First-principles data

crystal & space group & case & method & remark & result & experiment \\
\hline
Ru4Na3O12 & R-3 & element: H & DFT (r2SCAN) & - & theoretical band gap after filling with hydrogen 0.28 eV & - \\
CdK4As2 & R-3m & - & r2SCAN+rVV10 & - & net magnetic moment μ 0.00 μB/atom & - \\
TiCo4Ni5 & Cmmm & - & DFT (r2SCAN) & the magnetic order is undecided & maximum local moment m_max 2.03 μ_B; μ_0M 0.96 T; absolute DOS spin polarization at E_F 41 %; energy gain of the FM state over the most stable alternative spin configuration 1.9 meV per magnetic atom & - \\
Mn4GeSi3(3-1-21) surface & R3 & - & DFT (r2SCAN) & - & surface energy per unit area 1.64 J m-2 & - \\
zinc monosulfide (ZnS) & P6_3/mmc & - & DFT (r2SCAN) & - & mean atomic volume 19.9 Å³/atom & ZnS (16-layer polytype, P63mc): volume 19.78 Å³/atom (diffraction) \\
Tl3LuAlCl15 & C2221 & - & DFT (r2SCAN) & - & theoretical E_g (direct) 1.29 eV; theoretical band gap with SOC 1.24 eV & - \\
barium superoxide (Ba(O2)2) & R-3m & - & r2SCAN+rVV10 & - & maximum local moment m_max 0.35 μ_B; μ_0M 0.33 T; absolute DOS spin polarization at E_F 100 %; energy gain of the FM state over the most stable alternative spin configuration 5.9 meV per magnetic atom & - \\
calcium metavanadate (CaV2O6) & C2/m & - & r2SCAN+rVV10 & - & bulk modulus B_0 38 GPa & bulk modulus 49.1 GPa (powder, high-pressure synchrotron X-ray diffraction) \\
TaSc2S6(001) surface & P-31m & - & r2SCAN+D4 & - & surface energy per unit area 0.17 J m-2 & - \\
RuSeS & Pmn2_1 & - & hybrid DFT (HSE06) & - & theoretical band-gap energy 1.53 eV & - \\
cubic lutetium digermanate & - & - & DD-r2SCANH with spin-orbit coupling & - & theoretical band-gap energy 6.47 eV & - \\
α-PbO2-type SnO2 & Pbcn & - & a fit to the RPA's screening (on r2SCAN's bands) & - & inverse screening length 1.45 Å⁻¹ & - \\
Pt3NiCo2(12-1) surface & P2_1/m & - & DFT (r2SCAN) & - & E_vac − E_F 5.05 eV & - \\
Ga2Al4O9 & C2/m & - & G0W0 with the Bethe-Salpeter equation (from r2SCAN) & - & theoretical optical energy gap from BSE on top of G0W0 6.29 eV; G0W0-BSE energy of the first direct exciton 6.35 eV; theoretical excitonic binding energy entering the optical bandgap 0.52 eV & - \\
Ir13Al12Si16 & Pm-3m & - & DFT (r2SCAN) & - & G-modulus 66 GPa; Young's modulus of elasticity 177 GPa & - \\
Ga4Zn2PtRu2 & I4/mmm & - & DFT (r2SCAN) & - & net magnetic moment μ 0.00 μB/atom & - \\
Hf12N15H & R3 & - & r2SCANh & - & net magnetic moment μ 0.00 μB/atom & - \\
B2 IrLu & Pm-3m & - & DFT (r2SCAN) & - & mean atomic volume 18.6 Å³/atom & volume 18.46 Å³/atom (diffraction) \\
Sc3V2Si3 & P63/mcm & - & DFT (r2SCAN) & - & maximum local moment m_max 1.44 μ_B; μ_0M 0.00 T; absolute DOS spin polarization at E_F 0.00 %; energy gain of the FM state over the most stable alternative spin configuration -79 meV per magnetic atom & - \\
Cu4SiP8 & I4_1/a & - & the study of doping limits (r2SCAN, against HSE06's band edges) & - & n-type doping limit (E_CBM − E_F) 0.44 eV; p-type Fermi level limit above E_v 0.20 eV; larger of the n-type and p-type doping limits 0.44 eV & - \\
AlNbCo2 & I4/mmm & - & DFT (r2SCAN) & - & ρ 7.54 g/cm³; signed distance to the hull of all other phases (positive above) 60 meV/atom; atomization energy per atom 5.25 eV atom⁻¹; DOS(E_F) 0.34 per eV per atom & - \\
Sc2Ge3Br12 & P-3 & - & hybrid DFT (HSE06) & - & theoretical band-gap energy 2.87 eV & - \\
In15HgO24 & P1 & - & hybrid DFT (HSE06) & - & theoretical band-gap energy 1.48 eV & - \\
Hf6C5As2 & P-3m1 & (0001) surface & r2SCAN+rVV10 & - & surface energy per unit area 0.29 J m-2 & - \\
Zr3Ru2OsB3 & Pmma & (011) surface & DFT (r2SCAN) & - & surface energy per unit area 2.93 J m-2 & - \\
Pb2Zr4C3 & P-3m1 & - & r2SCAN+rVV10 & - & ρ 8.75 g/cm³; atomization energy per atom 6.68 eV atom⁻¹; DOS(E_F) 0.274 per eV per atom & - \\
GaLa4N5 & Cmc2_1 & - & r2SCAN+rVV10 & - & mean atomic volume 17.3 Å³/atom & - \\
LaBO3 & Pnma & - & DFT (r2SCAN) & - & mean atomic volume 12.4 Å³/atom & volume 12.52 Å³/atom (diffraction) \\
Sr6Mg2As2Te5 & R-3m & - & hybrid DFT (HSE06) & - & theoretical band-gap energy 2.11 eV & - \\
Ag2Si2O5 & Ccc2 & - & hybrid DFT (HSE06) & - & theoretical band-gap energy 2.79 eV & - \\
Sr5GeTe3 & Cmcm & - & r2SCAN+rVV10 & - & ρ 4.35 g/cm³; signed distance to the hull of all other phases (positive above) 98 meV/atom; atomization energy per atom 3.85 eV atom⁻¹ & - \\
ThLa2SiTe3 & P2_12_12_1 & - & r2SCAN+rVV10 & - & G-modulus 36 GPa; Young's modulus of elasticity 91 GPa & - \\